K2NiF4-type Ca2SiO4 (space group I4/mmm), +3% shear strain between [001] and [100]; HSE06; theoretical minimum direct band gap: 6.949 eV; E(ε) − E(0): 3.314 meV per atom; shear stress: 3.346 GPa
Mg1 Se1 Sn1 Te1 (space group P63mc); r2SCAN+rVV10; lowest optical phonon frequency at Γ (imaginary shown as negative): 18.06 cm⁻¹
Ge2 Mo1 Ni2 Pd1 (space group P4mm), -1% axial strain in the [001] direction; r2SCAN; average transverse strain: 0.419 %
Sn2 Tb1 Zn1 (space group P4/nmm); PBEsol (remark: without LO-TO splitting); highest optical phonon frequency at Γ: 171 cm⁻¹
Ba1 Ge1 P1 Ru2 (space group I4mm); HSE06; lowest optical phonon frequency at Γ (imaginary shown as negative): 92.77 cm⁻¹
LaPt2ZnSi2 (space group P-3m1); PBEsol; density of states N(E) averaged over approximately E_F ± 0.2 eV: 0.450 states/eV per atom; unscreened plasma energy averaged over polarisation directions: 5.069 eV; Drude plasma frequency for light polarized in the basal plane: 5.465 eV; intraband plasma frequency ω_p (E ∥ c): 4.164 eV; mean ρ_0 × λ over crystal directions: 12.23 10⁻¹⁶ Ω m²; ρλ figure of merit for basal-plane transport: 11.13 10⁻¹⁶ Ω m²
As1 In1 Pd5 (space group P4/mmm); PBEsol; phonon contribution to the basal-plane electrical resistivity at 300 K: 14.01 μΩ·cm; phonon contribution to the c-axis resistivity at 300 K: 8.470 μΩ·cm; electron-phonon coupling constant λ: 0.101; electron mean free path at 300 K: 31.62 nm
Bi1 Se4 Tl2 Y1 (space group P2/m); PBEsol; bulk elastic modulus: 44 GPa
Pb1 Se1 Sn1 Te1 (space group Pmc21); rVV10; volume per atom: 32.3 Å³ per atom
C4F12P2 (space group P-1), at 1.5 GPa; DD-PBE0; theoretical band gap: 7.06 eV
Ag1 Cu1 Pd1 (space group P3m1); SevenNet-l3i5 (machine-learned potential); bulk elastic modulus: 134 GPa
N2H8AtCl (space group F-43m); r2SCAN; volume per atom: 12.2 Å³ per atom
Au1 Cl2 I1 K1 Rb3 (space group Pm); MACE-MPA-0 (machine-learned potential); volume per atom: 40.6 Å³ per atom
Al1 In3 Sb4 (space group P-4m2); r2SCAN+D4+SOC; volume per atom: 33.3 Å³ per atom
Al5 As2 N3 (space group R3m); mTASK; density of states N(E) averaged over approximately E_F ± 0.2 eV: 0.287 states/eV per atom
Pd1 Pt1 Sc2 (space group P4/mmm); HSE06; elastic Debye temperature θ_D: 268.5 K
Nb3 Ru1 (space group Immm); HSE06; density of states N(E) averaged over approximately E_F ± 0.2 eV: 0.463 states/eV per atom; Fermi-surface average of v_F: 6.283 10⁵ m/s
C1 N3 Ti4 (space group Pmmm); r2SCAN+SOC; density of states N(E) averaged over approximately E_F ± 0.2 eV: 0.387 states/eV per atom
CsRbPb2I6 (space group Pmn21); PET-OMat-S+D3(BJ) (machine-learned potential); bulk elastic modulus: 14 GPa
In4 P4 S1 Zn1 (space group R3m); vdW-DF-C09; harmonic average of the effective mass of holes over crystal directions: 0.161 m_e
S1 Ti3 (space group R-3c); PBEsol+U; density of states N(E) averaged over approximately E_F ± 0.2 eV: 0.932 states/eV per atom
As1 La1 Rh1 (space group P63/mmc); PBEsol (remark: without LO-TO splitting); highest optical phonon frequency at Γ: 236 cm⁻¹
Hf2 Se1 Te5 (space group Pm); BEEF-vdW; volume per atom: 29.9 Å³ per atom
kyawthuite (SbBiO4); HSE06; average of the 6 shortest interatomic distances from the Sb site: 2.000 Å
Bi2 S6 Sb1 Sc1 (space group P1); r2SCAN; maximum zone-centre phonon frequency ω_max of the modelled cell: 355.7 cm⁻¹; formation energy referenced to the R-3 phases of ScBi3S6 and ScSb3S6: 3.213 meV per atom
full-Heusler FeCo2Ga, (001) biaxial strain, ε = +0.8%; LDA; magnetic moment per atom: 1.27 μB/atom; vs experiment: unstrained FeCo2Ga (Fm-3m): saturation moment per atom 1.292 μB
Ni2 Rh1 Zn3 (space group P4/mmm); PBEsol; lowest optical phonon frequency at Γ (imaginary shown as negative): 119.6 cm⁻¹
Ga1 In3 P2 Sb2 (space group R3m), (0001) biaxial strain, ε = +3.6%; HSE06; volume per atom: 30.2 Å³ per atom
r-BN (space group R3m), at p = 2 GPa; HSE06; theoretical minimum direct band gap: 6.142 eV; vs experiment: BN (hexagonal (layered), P63/mmc): smallest direct gap 6.42 eV (film, 300 K, photocurrent excitation spectroscopy)
Bi1 F6 K3 (space group R3); SCAN+rVV10; volume per atom: 19.0 Å³ per atom
1T-VTe2, +4.5% [1-100]/[11-20] shear strain; LDA; magnetic moment per atom: 0.24 μB/atom
O4 Ti1 Zr1 (space group C2), (001) biaxial strain, ε = +3%; r2SCAN; cell parameter a: 5.704 Å; unit cell dimension b: 5.718 Å; c lattice constant: 5.611 Å; ρ_calc: 4.226 g/cc; mean distance to the closest neighbouring atom: 1.924 Å; shortest O–neighbor distance in the first coordination shell: 1.850 Å; vs experiment: unstrained O4 Ti1 Zr1 (orthorhombic, Pbcn): density 5.15 g/cm³ (theoretical density from unit cell)